DFT results

cerium hexaboride (CeB6) in Pm-3m by rev-vdW-DF2 => net moment 0.11 μB/atom
O8Te3Zr in Ia-3 by DFT (PBEsol) => volume 14.9 Å³/atom; vs lab value: volume = 15.06 Å³/atom (293 K, diffraction)